{"formula": "Mg3SnSe2Te2", "sg": "R3m", "xc": "PBEsol", "average volume per atom [Å³ per atom]": 25}
{"formula": "Sr-Zn-Sn compound SrZn4Sn", "sg": "F-43m", "xc": "PET-OMAD-S (machine-learned potential)", "average volume per atom [Å³ per atom]": 20}
{"formula": "CaZn2O3", "sg": "P3m1", "case": "at 6 GPa", "xc": "rigid-ion Morse (force field)", "average volume per atom [Å³ per atom]": 13}
{"formula": "C4H7I2NS2", "sg": "Cc", "case": "+2.4% uniaxial strain along [010]", "xc": "PET-MAD-S 1.6 (machine-learned potential)", "average volume per atom [Å³ per atom]": 16, "experiment": "unstrained C4H7I2NS2 (Cc): volume 15.58 Å³/atom (293 K, diffraction)"}
{"formula": "C6H18BGaO", "sg": "P21/c", "case": "at 0.5 GPa", "xc": "HSE06+D3", "average volume per atom [Å³ per atom]": 8, "experiment": "C6H18BGaO (P21/c) at ambient pressure: volume 9.26 Å³/atom (190 K, diffraction)"}
{"formula": "Al4SnSiS2", "sg": "I-4", "xc": "r2SCAN", "average volume per atom [Å³ per atom]": 23}
{"formula": "Ti2MoRh", "sg": "Fm-3m", "xc": "PBEsol", "average volume per atom [Å³ per atom]": 15}
{"formula": "magnesium mercury zinc telluride (Mg2HgZnTe4)", "sg": "R3m", "xc": "r2SCAN", "average volume per atom [Å³ per atom]": 33}
{"formula": "VSnS2Se2", "sg": "P-3m1", "xc": "r²SCAN+rVV10", "average volume per atom [Å³ per atom]": 22}
{"formula": "magnesium cadmium tin selenide (MgCd2Sn2Se5)", "sg": "R3m", "case": "R3m order with 30% unlike pairs", "xc": "r2SCAN", "average volume per atom [Å³ per atom]": 24}
{"formula": "cesium gold arsenide (Cs2AuAs)", "sg": "Cmcm", "xc": "PET-OMat-S (machine-learned potential)", "average volume per atom [Å³ per atom]": 39}
{"formula": "K2CdSiSe4", "sg": "I-42m", "xc": "PBE0", "average volume per atom [Å³ per atom]": 32}
{"formula": "o-MAX TiMo2AlC2", "xc": "r2SCAN", "average volume per atom [Å³ per atom]": 12}
{"formula": "Co3CuAl3", "sg": "R3m", "xc": "PBEsol", "average volume per atom [Å³ per atom]": 12}
{"formula": "silver copper selenide (Ag3CuSe2)", "sg": "R32", "case": "-1.5% biaxial strain in the (11-20) plane", "xc": "BEEF-vdW", "average volume per atom [Å³ per atom]": 22}
{"formula": "famatinite (Cu3SbS4)", "case": "-0.8% uniaxial strain along [110]", "xc": "r2SCAN", "average volume per atom [Å³ per atom]": 19, "experiment": "unstrained Cu3SbS4 (I-42m): volume 19.49 Å³/atom (diffraction)"}